{"compound": "LiMnF6", "space_group": "R-3", "method": "r²SCAN+rVV10", "incompressibility [GPa]": 30}
{"compound": "Hf3Nb2B6", "space_group": "Cmmm", "method": "DFT-r2SCAN", "incompressibility [GPa]": 240}
{"compound": "tetragonal LiNi4Cu7", "space_group": "P4mm, No. 99", "method": "DFT-r2SCAN", "incompressibility [GPa]": 153}
{"compound": "tetragonal Sc5GeTe4", "space_group": "I4/m, No. 87", "method": "DFT-r2SCAN", "incompressibility [GPa]": 65}
{"compound": "rhombohedral TiVO3", "space_group": "R-3, No. 148", "method": "r²SCAN+U", "incompressibility [GPa]": 190}
{"compound": "orthorhombic Sc2Pt3Si5", "space_group": "Ibam, No. 72", "method": "DFT-r2SCAN", "incompressibility [GPa]": 160}
{"compound": "monoclinic Sr2V3O9", "space_group": "Cc, No. 9", "method": "DFT-r2SCAN", "incompressibility [GPa]": 90}
{"compound": "Heusler ScPd2Sn", "method": "DFT-r2SCAN", "incompressibility [GPa]": 138}
{"compound": "monoclinic CoIn31Sn16Se16", "space_group": "P2, No. 3", "method": "r²SCAN+rVV10", "incompressibility [GPa]": 43}
{"compound": "K3InP2", "space_group": "Ibam", "method": "DFT-r2SCAN", "incompressibility [GPa]": 20}
{"compound": "hexagonal La10Si8O3", "space_group": "P6/mmm, No. 191", "method": "DFT-r2SCAN", "incompressibility [GPa]": 84}
{"compound": "Sr4BiOsV6O22", "space_group": "P1", "method": "DFT-r2SCAN", "incompressibility [GPa]": 83}
{"compound": "monoclinic CuB2C8N8 (copper(II) tetracyanoborate)", "space_group": "C2/m, No. 12", "method": "r²SCAN+rVV10", "incompressibility [GPa]": 22}
{"compound": "trigonal HfTiInN", "space_group": "P-3m1, No. 164", "method": "DFT-r2SCAN", "incompressibility [GPa]": 151}
{"compound": "orthorhombic Ni2Ir", "space_group": "Cmcm, No. 63", "method": "r²SCAN+rVV10", "incompressibility [GPa]": 248}
{"compound": "ZrRu3O8", "space_group": "Immm", "method": "DFT-r2SCAN", "incompressibility [GPa]": 244}
{"compound": "cubic Ta3Zn3C", "space_group": "Fd-3m, No. 227", "method": "DFT-r2SCAN", "incompressibility [GPa]": 191}
{"compound": "V6Si5", "space_group": "Ibam", "method": "DFT-PBEsol", "incompressibility [GPa]": 201}
{"compound": "tetragonal BaRuP", "space_group": "P4/nmm, No. 129", "method": "r²SCAN+rVV10", "incompressibility [GPa]": 41}
{"compound": "In3Te2", "space_group": "P-3m1", "method": "DFT-r2SCAN", "incompressibility [GPa]": 23}
{"compound": "tetragonal K2PtIn", "space_group": "P4/nmm, No. 129", "method": "DFT-r2SCAN", "incompressibility [GPa]": 15}
{"compound": "hexagonal Zr10Al3Sb3", "space_group": "P-62m, No. 189", "method": "DFT-r2SCAN", "incompressibility [GPa]": 113}
{"compound": "monoclinic Ag2HgSiSeS3", "space_group": "Cm, No. 8", "method": "r²SCAN+rVV10", "incompressibility [GPa]": 52}
{"compound": "tetragonal UAl2Ge", "space_group": "P4/mmm, No. 123", "method": "DFT-r2SCAN", "incompressibility [GPa]": 91}
{"compound": "orthorhombic HfTiNbC3", "space_group": "Imm2, No. 44", "method": "DFT-r2SCAN", "incompressibility [GPa]": 273}
{"compound": "shortite Na2Ca2(CO3)3", "method": "DFT-r2SCAN", "incompressibility [GPa]": 68, "experimental value": "bulk modulus 56.6 GPa (single crystal, single-crystal X-ray diffraction to 14 GPa)"}
{"compound": "orthorhombic BaAl2O4 (barium aluminate)", "space_group": "Pnma, No. 62", "method": "DFT-r2SCAN", "incompressibility [GPa]": 114}
{"compound": "triclinic PtGa15Sn8O32", "space_group": "P1, No. 1", "method": "DFT-r2SCAN", "incompressibility [GPa]": 61}
{"compound": "tetragonal Sc4SbTe3", "space_group": "I4/mmm, No. 139", "method": "r²SCAN+rVV10", "incompressibility [GPa]": 70}
{"compound": "hexagonal Mn5Ge3", "space_group": "P6_3/mcm, No. 193", "method": "DFT-r2SCAN", "incompressibility [GPa]": 104}
{"compound": "monoclinic NdGaGe2O7", "space_group": "P2_1/c, No. 14", "method": "r²SCAN+rVV10", "incompressibility [GPa]": 152}
{"compound": "tetragonal Nb2Si", "space_group": "I4/mcm, No. 140", "method": "DFT-r2SCAN", "incompressibility [GPa]": 200}